Benchmark for Ca3SiO4Cl2 (P21/c)

Volume
- calculated, r²SCAN: 17.2 Å³/atom
- lab: 16.57 Å³/atom (298 K, diffraction)
- lab: 17.10 Å³/atom (diffraction)